NaBaGaSe3 (Pnma): calculated and measured properties

### Volume
| source | value | notes |
|---|---|---|
| r2SCAN+rVV10 | 27.91 Å³/atom | calculated |
| measured | 28.08 Å³/atom | 296 K, diffraction |